Calculated properties

We ran r2SCAN+D3(BJ)-ATM on Ba₂GeO₄ [#40] (remark: without LO-TO splitting) and found that its highest zone-center phonon is 745 cm⁻¹. We ran HSE on Sr2ScNbO6 [Fm-3m] (remark: without LO-TO splitting) and found that its highest zone-center phonon is 874 cm⁻¹. We ran r2SCAN+D3(BJ) on SiTe [#36] ((010) in-plane biaxial strain of -1%) (remark: without LO-TO splitting) and found that its highest zone-center phonon is 517 cm⁻¹. When B7NP6 [R3] is calculated with GFN1-xTB (tight binding) (remark: without LO-TO splitting), the highest zone-center phonon is 823 cm⁻¹. When TiCoAl₅ intermetallic [#123] is calculated with HSE (remark: without LO-TO splitting), the highest zone-center phonon is 385 cm⁻¹. When strontium calcium telluride (Sr₂CaTe₃) [#164] is calculated with GGA-PBEsol (remark: without LO-TO splitting), the highest zone-center phonon is 198 cm⁻¹. We ran LDA on scandium germanide (ScGe₂) [#63] (remark: without LO-TO splitting) and found that its highest zone-center phonon is 284 cm⁻¹. When CaAu2AgZn2 [P-3m1] is calculated with LDA (remark: without LO-TO splitting), the highest zone-center phonon is 233 cm⁻¹. When InLa₂Zn₃Al₄ intermetallic [#115] is calculated with PET-MAD-S 1.6 (machine-learned potential) (remark: without LO-TO splitting), the highest zone-center phonon is 310 cm⁻¹. When CsLiGeF6 [P312] (-3% biaxial strain in the (0001) plane) is calculated with HISS (remark: without LO-TO splitting), the highest zone-center phonon is 644 cm⁻¹. We ran GGA-PBEsol on Ti₄MoIr₃ intermetallic [#123] (remark: without LO-TO splitting) and found that its highest zone-center phonon is 319 cm⁻¹. We ran PET-OMAD-S (machine-learned potential) on Ge₃TiO₈ [#47] (remark: without LO-TO splitting) and found that its highest zone-center phonon is 809 cm⁻¹. When HfPdPb intermetallic [#216] is calculated with GGA-PBEsol (remark: without LO-TO splitting), the highest zone-center phonon is 178 cm⁻¹. When sodium lithium niobium sulfide (NaLiNb₂S₄) [#164] is calculated with HSE (remark: without LO-TO splitting), the highest zone-center phonon is 433 cm⁻¹. When VWRh₆ intermetallic [#123] is calculated with GGA-PBEsol (remark: without LO-TO splitting), the highest zone-center phonon is 268 cm⁻¹. We ran HSE on 1T-PdSe₂ [#164] (under uniaxial strain of +2% in the [0001] direction, other dimensions fixed) (remark: without LO-TO splitting) and found that its highest zone-center phonon is 249 cm⁻¹. In the lab, unstrained PdSe2 (orthorhombic puckered pentagonal layered, Pbca) shows a highest zone-centre phonon of 271.5 cm⁻¹ (300 K, Raman). We ran r²SCAN on barium yttrium copper selenide (BaYCuSe₃) [#63] ((001) in-plane biaxial strain of -1%) (remark: without LO-TO splitting) and found that its highest zone-center phonon is 207 cm⁻¹. We ran r²SCAN on AgGa₃As₂S₂ [#115] (remark: without LO-TO splitting) and found that its highest zone-center phonon is 336 cm⁻¹. When Si4GeSn3 [Cm] is calculated with PET-OMat-S (machine-learned potential) (remark: without LO-TO splitting), the highest zone-center phonon is 400 cm⁻¹. When LaAuGa6 [P4/mmm] (at 5 GPa) is calculated with HSE (remark: without LO-TO splitting), the highest zone-center phonon is 278 cm⁻¹. When NbPt₂ intermetallic [#71] is calculated with HISS (remark: without LO-TO splitting), the highest zone-center phonon is 207 cm⁻¹. When AlSn₃C₃N [#6] is calculated with r²SCAN (remark: without LO-TO splitting), the highest zone-center phonon is 707 cm⁻¹. When cesium potassium gold phosphide (Cs₃KAu₂P₂) [#6] (in the unit cell of Cs₃KAg₂P₂) is calculated with GGA-PBEsol (remark: without LO-TO splitting), the highest zone-center phonon is 309 cm⁻¹. When Sr2HfS4 [I4/mmm] is calculated with optPBE-vdW (remark: without LO-TO splitting), the highest zone-center phonon is 383 cm⁻¹. We ran PET-OMAD-S (machine-learned potential) on TiVC [Cm] (remark: without LO-TO splitting) and found that its highest zone-center phonon is 700 cm⁻¹. We ran PET-OMat-S (machine-learned potential) on cadmium vanadium oxide (CdVO₃) [#63] (remark: without LO-TO splitting) and found that its highest zone-center phonon is 920 cm⁻¹. When SnZrSi2O7 [C2] is calculated with HSE (remark: without LO-TO splitting), the highest zone-center phonon is 1029 cm⁻¹. We ran PET-OMat-S+D3(BJ) (machine-learned potential) on lutetium bismuth oxide (LuBiO₄) [#13] (remark: without LO-TO splitting) and found that its highest zone-center phonon is 628 cm⁻¹. We ran MACE-MPA-0 (machine-learned potential) on Cd3HgS2Te2 [P3m1] (remark: without LO-TO splitting) and found that its highest zone-center phonon is 246 cm⁻¹. When ordered GaSe₀.₅S₀.₅ [#160] (+0.5% uniaxial strain parallel to [11̄00]) is calculated with rVV10 (remark: without LO-TO splitting), the highest zone-center phonon is 323 cm⁻¹. When unstrained GaSe0.5S0.5 (alloy, layered hexagonal, P63/mmc) is measured, the highest zone-centre phonon is 340 cm⁻¹ (Raman spectroscopy). We ran PET-OMAD-S+D3(BJ) (machine-learned potential) on sodium yttrium silver selenide (NaY₂AgSe₄) [#10] (remark: without LO-TO splitting) and found that its highest zone-center phonon is 224 cm⁻¹. When PdNiSn4 [P4/mmm] (at 4 GPa) is calculated with HSE (remark: without LO-TO splitting), the highest zone-center phonon is 190 cm⁻¹.